| Crystal | Space group | System | Functional | Volume [Å³/atom] | lab value |
|---|---|---|---|---|---|
| Mg2SiTe4 | P-42c | - | r2SCAN+rVV10 | 40 | - |
| CsFeSe2 | C2/c | - | r2SCAN+rVV10 | 31 | - |
| SrMn3O4 | P-43m | - | r2SCAN+U | 15 | - |
| ZnRh2SiS6 | Imma | - | r2SCAN+rVV10 | 18 | - |
| Zr12O11 | Pmm2 | NM calculation | r²SCAN | 13 | - |
| NbMn4P5 | P-6m2 | - | r²SCAN | 15 | - |
| VSi19CN29H10 | P1 | - | r²SCAN | 10 | - |
| CuNiFeSnO5 | Pmn21 | - | r2SCAN+U | 12 | - |
| Ca2RuO5 | I4/mmm | - | r²SCAN | 13 | - |
| ZnIn2Sb2Te | P3m1 | - | r2SCAN+rVV10 | 33 | - |
| HfWRu | I4mm | - | r²SCAN | 17 | - |
| beta-Ga2O3 | C2/m | no spin | r2SCAN+rVV10 | 10 | Ga2O3 (C2/m): volume = 10.44 Å³/atom (273 K, diffraction) |
| Hg2GeBi4 | Pm | - | r2SCAN+rVV10 | 31 | - |
| Cu5InTe4 | Cm | - | r2SCAN+rVV10 | 23 | - |
| Ba3RuP3 | P-1 | - | r²SCAN | 31 | - |
| Sc2GaO4 | P21/c | - | r²SCAN | 13 | - |
| Ba2PdMoTe4 | P42/mcm | - | r²SCAN | 33 | - |
| BiPtS3 | P4/nmm | - | r2SCAN+rVV10 | 19 | - |
| NaV3S6 | P-1 | no spin | r²SCAN | 20 | - |
| CaFe8As25 | Pm-3 | - | r²SCAN | 17 | - |
| V7CrGa4N4 | C2/m | - | r²SCAN | 12 | - |
| Hf3Ni2Si3 | Cmcm | - | r²SCAN | 15 | volume = 15.35 Å³/atom (diffraction) |
| MoSi2O7 | I212121 | - | r2SCAN+rVV10 | 14 | - |
| Co2Pd2Zn3 | I4/mmm | - | r²SCAN | 13 | - |
| GaAlVO4 | Imma | - | r2SCAN+U | 10 | - |
| Be12Sb4O21 | P1 | - | r²SCAN | 9 | - |
| NiPd2Hg | P4/mmm | - | r²SCAN | 15 | - |
| Ba2CaMnSe4 | P21/m | - | r²SCAN | 30 | - |
| BiRhO3 | Fd-3m | - | r²SCAN | 13 | - |
| ilmenite-type LiAsO3 | - | - | r²SCAN | 9 | volume = 9.48 Å³/atom (diffraction) |
| CaZnSnN2 | Pbcn | - | r²SCAN | 15 | - |
| Bi2O(SeO3)Se | P21 | - | r2SCAN+rVV10 | 17 | - |